First-principles data

At the LDA level, ordered Sn0.2Si0.8 (C2/m) (remark: doubtful: the gap is so narrow that the bands may be crossed or inverted) shows a calculated band gap of 0.08 eV.
Measurements on V2O5 (Pmmn) find an optical gap of 2.31 eV (powder, diffuse reflectance). At the GGA-PBEsol level, high-pressure δ-vanadium pentoxide shows a calculated band gap of 1.32 eV.
According to HSE06+D3(BJ), InGaSSe (R3m) has a calculated band gap of 1.52 eV.
According to HSE, Mo3AsP2 (R32) has a calculated band gap of 0.00 eV.
At the optB88-vdW level, HgGeCl6 (R-3) shows a calculated band gap of 0.87 eV.
According to HSE, TiRhAu (C2/c) has a calculated band gap of 0.00 eV.
At the r²SCAN level, K2ZnCdSTe2 (Cm) shows a calculated band gap of 2.02 eV.
According to HSE, B2 IrAl (-2.25% strain along [001], no Poisson relaxation) has a calculated band gap of 0.00 eV.
According to CAM-B3LYP, FrKF2 (R-3m) (-3.6% equibiaxial strain in (0001)) has a calculated band gap of 10.15 eV.
At the HSE level, SrCaGe (F-43m) (in the SrCaSi lattice) shows a calculated band gap of 0.91 eV.
According to N12-SX, SnGe4S2Te3 (Cm) has a calculated band gap of 0.52 eV.
At the LDA (VWN) level, Ti2Rh2BiAs (P-4m2) shows a calculated band gap of 0.69 eV.
According to HSE, Ag2CdSiSe3Te (Cm) has a calculated band gap of 1.18 eV.
As measured, GeS2 (amorphous) has an optical gap of 3.07 eV (298 K, Tauc gap). According to HSE06+D3(BJ), CdI2-type germanium disulfide has a calculated band gap of 1.47 eV.
At the HSE level, K2PtSe2 (Immm) (+2.25% shear deformation between [100] and [010]) shows a calculated band gap of 1.99 eV.
At the LDA level, CaLa2Li3 (P4/mmm) shows a calculated band gap of 0.00 eV.